DFT results

| Formula | Space group | Case | expt. | Method | Remark | Result |
|---|---|---|---|---|---|---|
| PdCs2Cl4 | P4/mmm | substitutional Rb on the Cs site, dopant: Rb, 8.33% | - | GW (G0W0@r²SCAN) | - | theoretical widest gap near the Fermi level 4.708 eV; theoretical gap between filled and empty levels 4.708 eV |
| SrLiP | P63/mmc | neutral P vacancy defect, 24 atoms per supercell | - | hybrid DFT (HSE06) | - | theoretical widest gap near the Fermi level 1.089 eV; theoretical gap between filled and empty levels 0.000 eV; net spin moment of the cell 1 μB; largest spin moment on one atom 0.026 μB |
| InTeI | C2/m | substitutional Br on the I site, site fraction 1/12 | - | HSE06+D3(BJ) | - | theoretical widest gap near the Fermi level 1.867 eV; theoretical gap between filled and empty levels 1.867 eV |
| Ba2CaSnTe4 | P2/m | neutral Sn vacancy, 32-atom cell | - | DD-r²SCANH | - | theoretical widest gap near the Fermi level 1.977 eV; theoretical gap between filled and empty levels 0.230 eV |
| ordered GaTe0.25Se0.75 | Pmn21 | neutral Se vacancy defect (site 1 of 3), 32 atoms per supercell | - | PBEsol+D3(BJ) | - | theoretical widest gap near the Fermi level 0.254 eV; theoretical gap between filled and empty levels 0.254 eV |
| thortveitite-type Sc2Si2O7 | - | substitutional Li on the Sc site, site fraction 1/8 | - | DFT (r2SCAN) | - | theoretical widest gap near the Fermi level 4.168 eV; theoretical gap between filled and empty levels 0.557 eV |
| IrCsS2 | P63/mmc | - | - | hybrid DFT (HSE06) | - | theoretical widest gap near the Fermi level 2.284 eV; theoretical gap between filled and empty levels 2.284 eV |
| Ga5In2Sb7 | P1 | - | - | hybrid DFT (HSE06) | - | theoretical widest gap near the Fermi level 0.528 eV; theoretical gap between filled and empty levels 0.528 eV |
| perovskite TaKO3 | - | substitutional Co on the Ta site, site fraction 1/8 | undoped TaKO3 (perovskite, Pm-3m): band gap 3.5 eV | PBEsol0 | doubtful: the moment doesn't fit the electron count, so bands are partly filled on this k-mesh | theoretical widest gap near the Fermi level 0.590 eV; theoretical gap between filled and empty levels 0.000 eV; net spin moment of the cell 3.5 μB; largest spin moment on one atom 2.249 μB |
| Cd2MgTe3 | P3m1 | substitutional Sb on the Te site (site 5 of 6), site fraction 1/18 | - | hybrid DFT (HSE06) | - | theoretical widest gap near the Fermi level 1.723 eV; theoretical gap between filled and empty levels 0.000 eV |
| MgO2 | Pa-3 | - | MgO2 (Pa-3): optical gap 4.41 eV (nanostructure, UV-Vis absorption) | MN15-L | - | theoretical widest gap near the Fermi level 5.417 eV; theoretical gap between filled and empty levels 5.417 eV |
| Ba4Sn3O10 | I4/mmm | Ta substituting for Sn (site 2 of 2), 1 in 6 | - | optB88-vdW | - | theoretical widest gap near the Fermi level 1.415 eV; theoretical gap between filled and empty levels 0.000 eV |